First-principles data

We ran r²SCAN on Ba3SiO5 (I4/mcm, no. 140) and found that its volumetric mass density is 5.75 g cm⁻³, its energy relative to competing phases is -5 meV per atom and its cohesive energy (E_coh) is 5.93 eV/atom.
When Ge3Se4 (C2/m, no. 12) is calculated with r²SCAN+rVV10, the volumetric mass density is 5.60 g cm⁻³, the energy relative to competing phases is 107 meV per atom, the cohesive energy (E_coh) is 3.45 eV/atom and the N(EF) is 0.32 per eV per atom.
When Pd4Te (Fdd2) is calculated with RPBE, the adsorption energy of atomic hydrogen at the GGA-RPBE level is -0.13 eV, the E_ads of OOH (RPBE) is 4.245 eV and the RPBE-calculated ΔE_ads(H) − ΔE_ads(OOH) is -4.37 eV.
We ran r²SCAN on neutral V_N in NiEuN (Pnma, no. 62) (N-rich growth conditions) and found that its E_form is 2.70 eV.
When Sn6CoSc2 (Cmmm, no. 65) is calculated with r²SCAN, the net magnetic moment μ is 0.00 μB per atom.
When Pd2SbTe (P-6m2, no. 187) is calculated with r²SCAN, the net magnetic moment μ is 0.00 μB per atom.
When a (1 1 0) slab of IrBaSi (P2_13, no. 198) is calculated with r²SCAN (remark: on (110), next to Ba, Ir and Si), the ΔE‡_diss from N2(g) (r²SCAN) is 1.37 eV and the r2SCAN energy of N2 fragments coadsorbed on neighboring sites is 0.19 eV.
When Ir3Y (R-3m, no. 166) is calculated with r²SCAN, from the Fermi surface, the mean plasma energy ħω_p is 3.12 eV.
We ran r²SCAN on the (111) surface of Fe3Ge (Pm-3m) and found that its r2SCAN molecular adsorption energy of H2O is -0.34 eV.
When ordered Sr0.8Ca0.2O (C2/m, no. 12) is calculated with an optimally tuned hybrid with spin-orbit coupling, the computed VBM–CBM gap is 5.83 eV.
When the (100) surface of HfTiN (Cmmm) is calculated with r²SCAN (remark: on (100)), the ΔE‡_diss from CO2(g) (r²SCAN) is 0.00 eV.
When Bi4As3Te (Pm, no. 6) is calculated with RPBE (remark: on (001)), the RPBE electric double-layer capacitance is 16.0 μF/cm² and the PZC (RPBE) is -0.83 V.
When NbS2 (P-6m2) is calculated with rev-vdW-DF2, the E_exf is 25.81 meV/Å².
We ran r²SCAN on TiMo (Pm-3m) and found that its formation energy per atom is 0.00 eV/atom.
Experimentally, YN (Fm-3m) has a smallest direct gap of 1.45 eV (powder, optical absorption edge) and a density of 5.9 g/cm³. When rock-salt YN is calculated with HSE06, the computed smallest direct gap is 1.54 eV, the volumetric mass density is 5.87 g cm⁻³ and the energy relative to competing phases is -306 meV per atom.
When Cu2SrGeSe4 (Ama2, no. 40) is calculated with an optimally tuned hybrid (PBE-based, with a spin-orbit correction), the min. direct gap minus Eg (optimally tuned hybrid DFT) is 0.13 eV.
When Ir2Ti6CrSr7O24 (Cm, no. 8) is calculated with HSE06 (remark: the magnetic order is undecided), the net magnetic moment μ is 0.05 μB per atom.
We ran r²SCAN on Sc5SbTe5 (Cm, no. 8) and found that its modulus of elasticity in shear is 35 GPa and its Young modulus is 86 GPa.
When a (1 0 0) slab of Ga12PdHo4 (Im-3m, no. 229) is calculated with PET-MAD, the non-dissociative N2 adsorption energy for structures optimised and evaluated with a machine-learning interatomic potential is -0.45 eV.
In the lab, NbLiO3 (R3c) shows a linear thermal expansion coefficient of 10 10⁻⁶/K (273 to 673 K, mean linear coefficient) and a linear thermal expansion coefficient of 15 10⁻⁶/K (single crystal, in the basal plane, 300 K). We ran r²SCAN+rVV10, quasi-harmonic to first order on ferroelectric NbLiO3 (R3c, no. 161) and found that its average linear CTE at 300 K (r2SCAN) is 11.9 10⁻⁶/K, its average linear thermal expansion coefficient from 300 to 1000 K calculated with r2SCAN is 13.9 10⁻⁶/K, its r2SCAN Grüneisen parameter γ at 300 K is 1.39, its isochoric temperature derivative of pressure at 300 K from r2SCAN is 4.14 MPa/K, its r2SCAN a-axis CTE at 300 K is 15.0 10⁻⁶/K and its linear thermal expansion coefficient along the b axis at 300 K (r2SCAN) is 15.0 10⁻⁶/K.
We ran r²SCAN on ScMg2Cu (I4/mmm) and found that its average volume per atom is 19.5 Å^3/atom.
We ran HSE06 on Ag3SF (R3) and found that its computed smallest direct gap is 1.66 eV.
We ran r²SCAN on Sc4Zn3Al (R-3m) and found that its elongation of the Wulff shape is 1.01, its flatness of the crystal's equilibrium form is 1, its weighted surface energy of the Wulff shape is 1.51 J m-2, its formation energy at a particle size of 5 nm is -0.208 eV/atom and its sphericity of the Wulff shape is 0.96.
When a (0 0 1) slab of Ho2BaTe4 (Pnma, no. 62) is calculated with r²SCAN+rVV10, the γ_surf is 0.65 J m-2.